Computed values

MACE-MPA-0 (machine-learned potential) predicts that UNi$_{2}$B$_{2}$C [No. 139] has an atomic volume of 10.7 Å³ per atom.
DFT-PBEsol predicts that Ge$_{4}$Si$_{5}$C$_{3}$ [No. 6] (at 8 GPa) has an atomic volume of 14.8 Å³ per atom.
DFT-PBEsol predicts that CaAlGe (calcium aluminum germanide) [No. 187] has an atomic volume of 22.3 Å³ per atom.
PET-OMAD-S+D3(BJ) (machine-learned potential) predicts that Hf$_{2}$SnSSe$_{5}$ [No. 156] (-1% biaxial strain in the (0001) plane) has an atomic volume of 22.4 Å³ per atom.
DFT-r2SCAN predicts that LuFeSi (lutetium iron silicide) [No. 129] has an atomic volume of 16.5 Å³ per atom.
PET-OMAD-S (machine-learned potential) predicts that the Hg-Cu compound Hg$_{3}$Cu$_{7}$ [No. 12] (+1.5% uniaxial strain along [001]) has an atomic volume of 14.0 Å³ per atom.
Experimentally, BaPbF6 (R-3m) has a volume of 15.08 Å³/atom (diffraction). PET-MAD-S 1.6+D3(BJ) (machine-learned potential) predicts that BaPbF6 [R-3] has an atomic volume of 14.9 Å³ per atom.
DFT-r2SCAN predicts that Hf7NbC2N2 [Pmm2] has an atomic volume of 15.5 Å³ per atom.